First-principles data

[HSE06 hybrid DFT] Li3SbO4 (space group Cmmm): calculated VBM–CBM gap = 4.27 eV
[r2SCAN+rVV10] chenite (Pb₄CuS₂O₁₄H₆): calculated VBM–CBM gap = 2.07 eV
[r2SCAN+rVV10] Rb₂SeO₃ (space group P-3m1): magnetic moment = 0.00 μB/atom
[r2SCAN meta-GGA] AlMnC₂ (space group P6₃/mmc): shear modulus μ = 163 GPa, Young's modulus E = 391 GPa
[HSE06 hybrid DFT] Na2Cu8Se5 (space group C2): V/N = 18.2 Å³ per atom
[r2SCAN meta-GGA] rubidium ferrite (space group I-42d): maximum local magnetic moment = 3.49 μB, magnetization = 0.00 T, energy by which FM order is favored over the best competing order = -464 meV per magnetic atom [observed: RbFeO2 (Pbca): ordered moment = 3.925 μB (for Fe, neutron powder diffraction)]
[r2SCAN meta-GGA] GdYB4C4 (space group P4/m): shear modulus μ = 131 GPa, Young's modulus E = 317 GPa
[DFT (PBE)] CeBC₃ (space group Pbam): maximum local magnetic moment = 0.49 μB, magnetization = 0.13 T, Fermi-level spin polarization magnitude = 62 %, energy by which FM order is favored over the best competing order = 3 meV per magnetic atom
[r2SCAN meta-GGA] RuAsS (space group Fdd2): V/N = 16.3 Å³ per atom
[HSE06 hybrid DFT] AuBaSeF (space group Cmme): V/N = 23.9 Å³ per atom
[r2SCAN+rVV10] Eu₂PO₃N (space group P-1): calculated smallest valence-to-conduction band separation at the same k-point = 0.57 eV
[r2SCAN+U] Cr₂NaO₄ (space group P2₁/m): calculated VBM–CBM gap = 0.00 eV
[HSE06 hybrid DFT] AlTeBr (space group Pnma): calculated smallest valence-to-conduction band separation at the same k-point = 3.69 eV
[r2SCAN meta-GGA] NiYSi₂ (space group Cmcm): density = 5.24 g/cm^3, cohesive energy E_c = 5.40 eV atom⁻¹, DOS at E_F = 0.336 per eV per atom
[r2SCAN+U] CrCs₃F₅ (space group P4/mbm) (remark: the magnetic order is undecided): magnetic moment = 0.44 μB/atom
[r2SCAN meta-GGA] AlPtZr (space group P-62c): magnetic moment = 0.00 μB/atom
[r2SCAN meta-GGA] potassium cobalt fluoride (space group I4/mcm): calculated VBM–CBM gap = 1.48 eV
[DFT (PBE)] hexagonal GaPtMn: magnetic moment = 0.00 μB/atom [observed: saturation moment per atom = 0.8767 μB (Ni2In type, powder, 4 K, VSM magnetometry)]
[r2SCAN+rVV10] K2CuAuCl6 (space group I4/mmm): magnetic moment = 0.00 μB/atom
[DFT (PBE)] ScZrCoNiGa2 (space group Pmn21), no spin: compression modulus = 127 GPa
[r2SCAN meta-GGA] ScCo₂KS₄ (space group P-3m1): energy gain of the lowest magnetic state found (collinear or noncollinear) over the trial's own order = 1.6 meV per magnetic atom, energy gain of noncollinear order at fixed geometry = 1.0 meV per magnetic atom, noncollinear (NCL) energy gain ΔE vs. the lowest collinear (CL) state = 0.0 meV per magnetic atom, noncoplanar energy gain ΔE vs. the lowest collinear or coplanar spin arrangement = 0.0 meV per magnetic atom, energy gain of the most stable spin configuration, collinear or otherwise, over ferromagnetic alignment = 88 meV per magnetic atom, magnetisation with non-collinear order allowed = 0.00 T
[r2SCAN meta-GGA] Al₃AuTh₂ (space group P6/mmm): density = 8.75 g/cm^3, formation energy with respect to competing phases = 1 meV per atom, cohesive energy E_c = 4.94 eV atom⁻¹, DOS at E_F = 0.73 per eV per atom
[r2SCAN meta-GGA] AgMg₃ (space group Pm-3m): ΔE_f = -0.08 eV atom⁻¹
[DFT (PBE)] GaIn₃S₄ (space group P1): ΔE_f = -0.54 eV atom⁻¹